Simulation summary

GGA-PBEsol predicts that SnGe2SiO8 in P2/m (remark: without LO-TO splitting) has an ω_max(Γ) of 844 1/cm.

r²SCAN+rVV10 gives Mo2CrS2Se4 in P3m1 (remark: not the ground state; doubtful; without LO-TO splitting) an ω_max(Γ) of 466 1/cm.

r²SCAN gives MoRu2Ni in P4/mmm (remark: without LO-TO splitting) an ω_max(Γ) of 222 1/cm.

GGA-PBEsol gives CaPtN in P4_2/mmc (remark: without LO-TO splitting) an ω_max(Γ) of 902 1/cm.

GGA-PBEsol gives LaNi3Cu2 in P6/mmm (-2.4% biaxial strain in the (0001) plane) (remark: without LO-TO splitting) an ω_max(Γ) of 301 1/cm.

r²SCAN+D3(BJ) gives CdAt2 in R-3m (at a pressure of 0.5 GPa) (remark: without LO-TO splitting) an ω_max(Γ) of 124 1/cm.

r²SCAN gives ordered FrTlI1.5Br0.5 in Pm (uniaxially strained by +1% along [001]) (remark: without LO-TO splitting) an ω_max(Γ) of 72 1/cm.

SevenNet-0 (machine-learned potential) predicts that ScAg3As2O8 in C2/m (at a pressure of 4 GPa) (remark: without LO-TO splitting) has an ω_max(Γ) of 824 1/cm.

vdW-DF2 gives zinc hexafluorostannate (ZnSnF6) in P312 (remark: without LO-TO splitting) an ω_max(Γ) of 542 1/cm.

PET-OMat-S (machine-learned potential) predicts that D022 NbAl3 in I4/mmm (-0.5% uniaxial strain along [100]) (remark: without LO-TO splitting) has an ω_max(Γ) of 352 1/cm.

GGA-PBEsol gives LiNbO3-type ZnSnO3 in R3c (+1.5% uniaxial strain along [0001]) (remark: without LO-TO splitting) an ω_max(Γ) of 663 1/cm.

HSE predicts that CuAlTe2 in I-42d (-2.4% biaxial strain in the (001) plane, other dimensions held) (remark: without LO-TO splitting) has an ω_max(Γ) of 345 1/cm.

As measured, CdO (rocksalt, Fm-3m) has a highest zone-centre phonon of 262 cm⁻¹ (infrared measurements). PET-OMAD-S (machine-learned potential) predicts that cadmium(II) oxide (CdO) in R3m (remark: without LO-TO splitting) has an ω_max(Γ) of 438 1/cm.

HSE12s predicts that cubic perovskite BaMoO3 (uniaxially strained by -1% along [001]) (remark: without LO-TO splitting) has an ω_max(Γ) of 578 1/cm.

PET-OMat-S (machine-learned potential) gives ordered CsBeP0.5As0.5 in P-6m2 (remark: without LO-TO splitting) an ω_max(Γ) of 525 1/cm.

PET-MAD-S 1.6+D3(BJ) (machine-learned potential) gives Bi3SbSe3Te3 in R3m (remark: without LO-TO splitting) an ω_max(Γ) of 184 1/cm.

r²SCAN+D3(BJ) gives Hf3PtSe8 in P-3m1 (+1.6% biaxial strain in the (0001) plane) (remark: without LO-TO splitting) an ω_max(Γ) of 230 1/cm.

r²SCAN+D3(BJ) predicts that Cs2CaH2F2 in I4/mmm (at 4 GPa) (remark: without LO-TO splitting) has an ω_max(Γ) of 1118 1/cm.

r²SCAN+D4 gives tetragonal silver cadmium iodide in I-42m (remark: without LO-TO splitting) an ω_max(Γ) of 144 1/cm.

GGA-PBEsol gives Nb5Ta2 in R-3m (remark: without LO-TO splitting) an ω_max(Γ) of 205 1/cm.

PET-OMAD-S (machine-learned potential) predicts that AlInN2 in Pmc21 (remark: without LO-TO splitting) has an ω_max(Γ) of 699 1/cm.

HSE gives LiRuF6 in P312 (remark: without LO-TO splitting) an ω_max(Γ) of 674 1/cm.

HSE gives Zr2CoSi2 in Immm (remark: without LO-TO splitting) an ω_max(Γ) of 416 1/cm.

PET-OMAD-S (machine-learned potential) gives Cu7Ge in Fm-3m (remark: without LO-TO splitting) an ω_max(Γ) of 243 1/cm.